DFT results

r2SCAN predicts that Pd2Ag2Al in I4/mmm has a resistivity from phonons at 300 K (in the basal plane) of 4.233 μΩ cm, a resistivity from phonons at 300 K (along c) of 3.093 μΩ cm, an electron-phonon coupling constant λ of 0.142 and an electrons' mean free path at 300 K of 35.75 nm. r2SCAN gives NiAs-type SnCu in P63/mmc a resistivity from phonons at 300 K (in the basal plane) of 5.449 μΩ cm, a resistivity from phonons at 300 K (along c) of 7.271 μΩ cm, an electron-phonon coupling constant λ of 0.350 and an electrons' mean free path at 300 K of 16.14 nm. r2SCAN gives ordered Ta₀.₂Nb₀.₈ in I4/mmm a resistivity from phonons at 300 K (in the basal plane) of 21.70 μΩ cm, a resistivity from phonons at 300 K (along c) of 24.09 μΩ cm, an electron-phonon coupling constant λ of 1.426 and an electrons' mean free path at 300 K of 2.225 nm. As measured, Ta0.2Nb0.8 (alloy, Im-3m) has an electron–phonon coupling constant of 0.77 (by McMillan's formula, McMillan formula with mu*=0.13). r2SCAN gives Al2 Au1 Pt2 Ru1 in P4̄m2 (lattice fixed to that of RuPt₂CuAl₂) a resistivity from phonons at 300 K (in the basal plane) of 22.32 μΩ cm, a resistivity from phonons at 300 K (along c) of 84.59 μΩ cm, an electron-phonon coupling constant λ of 0.269 and an electrons' mean free path at 300 K of 6.816 nm. PBEsol gives ordered Mg₀.₅Cd₀.₅Cu in I4/mmm (lattice fixed to that of MgAgCu₂) a resistivity from phonons at 300 K (in the basal plane) of 4.705 μΩ cm, a resistivity from phonons at 300 K (along c) of 4.868 μΩ cm, an electron-phonon coupling constant λ of 0.258 and an electrons' mean free path at 300 K of 18.72 nm. r2SCAN predicts that B1 Co2 Ge1 Lu1 in I4mm has a resistivity from phonons at 300 K (in the basal plane) of 19.17 μΩ cm, a resistivity from phonons at 300 K (along c) of 7.991 μΩ cm, an electron-phonon coupling constant λ of 0.262 and an electrons' mean free path at 300 K of 9.527 nm. r2SCAN predicts that Ag1 Ca1 Ge2 Pt1 in I4̄m2 has a resistivity from phonons at 300 K (in the basal plane) of 34.86 μΩ cm, a resistivity from phonons at 300 K (along c) of 20.75 μΩ cm, an electron-phonon coupling constant λ of 0.701 and an electrons' mean free path at 300 K of 4.972 nm. PBEsol gives LaRu2SiP in I4mm a resistivity from phonons at 300 K (in the basal plane) of 36.17 μΩ cm, a resistivity from phonons at 300 K (along c) of 12.27 μΩ cm, an electron-phonon coupling constant λ of 0.336 and an electrons' mean free path at 300 K of 7.520 nm. r2SCAN predicts that C2 Ga2 Mo3 Zr1 in P3m1 has a resistivity from phonons at 300 K (in the basal plane) of 36.99 μΩ cm, a resistivity from phonons at 300 K (along c) of 361.3 μΩ cm, an electron-phonon coupling constant λ of 0.791 and an electrons' mean free path at 300 K of 2.910 nm. r2SCAN predicts that Ta2WB2 in P4/mbm has a resistivity from phonons at 300 K (in the basal plane) of 23.30 μΩ cm, a resistivity from phonons at 300 K (along c) of 15.13 μΩ cm, an electron-phonon coupling constant λ of 0.198 and an electrons' mean free path at 300 K of 13.75 nm. r2SCAN predicts that In1 P1 Pt5 in P4/mmm (remark: doubtful) has a resistivity from phonons at 300 K (in the basal plane) of 19.06 μΩ cm, a resistivity from phonons at 300 K (along c) of 13.56 μΩ cm, an electron-phonon coupling constant λ of 0.176 and an electrons' mean free path at 300 K of 21.47 nm. r2SCAN predicts that Ba1 Cu2 Ni3 in P6/mmm has a resistivity from phonons at 300 K (in the basal plane) of 26.67 μΩ cm, a resistivity from phonons at 300 K (along c) of 18.75 μΩ cm, an electron-phonon coupling constant λ of 0.138 and an electrons' mean free path at 300 K of 10.70 nm. r2SCAN gives Au3 Pt1 in P4/mmm a resistivity from phonons at 300 K (in the basal plane) of 4.402 μΩ cm, a resistivity from phonons at 300 K (along c) of 4.043 μΩ cm, an electron-phonon coupling constant λ of 0.252 and an electrons' mean free path at 300 K of 25.10 nm. r2SCAN gives ordered Ta₀.₅Nb₀.₅Ru₂Rh in P4/mmm a resistivity from phonons at 300 K (in the basal plane) of 13.38 μΩ cm, a resistivity from phonons at 300 K (along c) of 13.95 μΩ cm, an electron-phonon coupling constant λ of 0.627 and an electrons' mean free path at 300 K of 6.191 nm. r2SCAN predicts that Al1 Ru5 in P6̄2m (lattice fixed to that of Cu₅Al) has a resistivity from phonons at 300 K (in the basal plane) of 29.42 μΩ cm, a resistivity from phonons at 300 K (along c) of 34.24 μΩ cm, an electron-phonon coupling constant λ of 0.710 and an electrons' mean free path at 300 K of 3.091 nm. r2SCAN predicts that Nb1 P2 Zr1 in R3m has a resistivity from phonons at 300 K (in the basal plane) of 46.73 μΩ cm, a resistivity from phonons at 300 K (along c) of 38.72 μΩ cm, an electron-phonon coupling constant λ of 0.666 and an electrons' mean free path at 300 K of 3.333 nm.